1. CoTeO4 (P21/c): DFT-HSE06 calculated band gap Eg 1.78 eV; vs observed: band gap = 2.42 eV (dirutile-type monoclinic, optical absorption spectroscopy)
2. rubidium niobate (P-31c): DFT-r2SCAN formation energy -2.71 eV/atom